Computed values

Within PET-OMAD-S (machine-learned potential), BeZn2SeTe2 (P3m1) is found to have a bulk elastic modulus of 55 GPa.
VPt2Se5Te (P3m1) was studied in rVV10, where its a equals 3.781 angstrom, its lattice parameter c equals 16.52 angstrom, its ρ_calc equals 7.821 g cm⁻³ and its nearest-neighbor distance averaged over all atoms equals 2.583 angstrom.
Within PET-OMAD-S (machine-learned potential), YAlN2 (C2/m) is found to have a cell volume per atom of 11.6 Å3/atom.
TiP (Fm-3m) was studied in MACE-MPA-0 (machine-learned potential), where its cell volume per atom equals 15.0 Å3/atom.
PbGeAs2O8 (C2/m) was studied in DFT (PBEsol), where its bulk elastic modulus equals 70 GPa.
Within rVV10, C3H5N5 (P21/c) (under 1 GPa) is found to have a lowest optical-branch frequency at the BZ center (negative for an imaginary mode) of 34.09 1/cm.
Hf5Hg4Al (P4/mmm) was studied in HSE12s+SOC, where its D(E) averaged from about 0.2 eV below to about 0.2 eV above EF equals 0.742 states/eV per atom.
Within r2SCAN meta-GGA, CaCu4SbAs (Cmmm) (at 12 GPa) is found to have a calculated Eg of 0.00 eV.
Within PET-OMat-S (machine-learned potential), ZrPdCuIn (F-43m) is found to have a VRH shear modulus G of 37.84 GPa, an aggregate Young's modulus Y (VRH) of 103.2 GPa, an elastic stiffness c11 of 149.4 GPa, an elastic stiffness c12 of 115.5 GPa, an elastic stiffness c44 of 64.26 GPa and a Poisson's ratio (Voigt–Reuss–Hill average) of 0.364.
CaSc2Pt3 (P4/mmm) (uniaxially strained by -3% along [001]) was studied in r2SCAN meta-GGA, where its a equals 3.353 angstrom, its lattice parameter c equals 9.987 angstrom, its ρ_calc equals 10.58 g cm⁻³, its nearest-neighbor distance averaged over all atoms equals 2.829 angstrom, its shortest center-to-vertex distance in the Pt coordination polyhedron equals 2.756 angstrom and its maximum distance from Pt to its first-shell neighbors equals 3.353 angstrom.
Within SCAN+rVV10, Ca7In3O2 (Cmmm) is found to have a D(E) averaged from about 0.4 eV below to about 0.4 eV above EF of 0.308 states/eV per atom.
Within SCAN, Hf4CdC2As (P-6m2) (remark: doubtful) is found to have an index of refraction at 589 nm of 2.927.
Within r2SCAN meta-GGA, CrMn2Co (Fm-3m) (remark: doubtful: the run may have ended in a false, metastable or unconverged electronic or spin state) is found to have a D(E) averaged from about 0.2 eV below to about 0.2 eV above EF of 1.091 states/eV per atom, an average electron speed at the Fermi level of 1.903 10⁵ m/s, a spin polarisation near the Fermi level of 67.06 %, a VRH shear modulus G of 30.24 GPa, an aggregate Young's modulus Y (VRH) of 85.16 GPa and an elastic stiffness c11 of 163.9 GPa.
WNi7 (Fm-3m) (uniaxially strained by +1.6% along [111]) was studied in DFT-LDA (remark: doubtful), where its magnetization M equals 0.00 μ_B/atom.
PbMg4S3Se2 (Imm2) was studied in r²SCAN+rVV10 (remark: doubtful), where its direction-averaged hole mass mh (harmonic mean) equals 2.088 m₀.
Within r2SCAN meta-GGA, Ru3Ir4Co (Amm2) (+1.5% uniaxial strain along [100]) is found to have a D(E) averaged from about 0.2 eV below to about 0.2 eV above EF of 1.056 states/eV per atom, a strain energy of 4.123 meV per atom and a uniaxial stress (+ tensile, − compressive) of 6.181 GPa.
Within HSE06 hybrid DFT, La6Mn2InGaS14 (P3) (spins alternating (0001) planes) is found to have a cell volume per atom of 23.5 Å3/atom.
akimotoite (MgSiO3) (R-3) (uniaxially strained by -4.5% along [1-100]) was studied in DFT (PBEsol), where its cell volume per atom equals 8.6 Å3/atom. Measurements on unstrained MgSiO3 (R-3) find a volume of 8.75 Å³/atom (diffraction).
Within DFT (PBEsol), VAlF5 (Immm) is found to have a ΔEf of -2.98 eV per atom.
Within PET-OMAD-S (machine-learned potential), Pt3AgIn2 (P4/mmm) is found to have a cell volume per atom of 16.8 Å3/atom.
Within DFT (PBEsol), Ti3SiB (Cmcm) (remark: doubtful: it relaxed to a cell whose proportions differ from the given one's by over 8%) is found to have a D(E) averaged from about 0.2 eV below to about 0.2 eV above EF of 0.677 states/eV per atom.
Within rSCAN, L12 NbAl3 (remark: doubtful: it includes the strain energy of another functional's geometry) is found to have a ΔEf of -0.32 eV per atom. Experimentally, NbAl3 (I4/mmm) has a formation enthalpy of -28.4 kcal/mol (298 K).
V2S3 (R-3c) was studied in DFT (PBEsol), where its cell volume per atom equals 15.1 Å3/atom.
MgLa2NiIn (P4/mmm) ([110], [001] shear strain component = +4.5%) was studied in r²SCAN+SOC, where its D(E) averaged from about 0.2 eV below to about 0.2 eV above EF equals 0.777 states/eV per atom, its strain energy equals 4.029 meV per atom and its shear stress τ equals 1.007 GPa.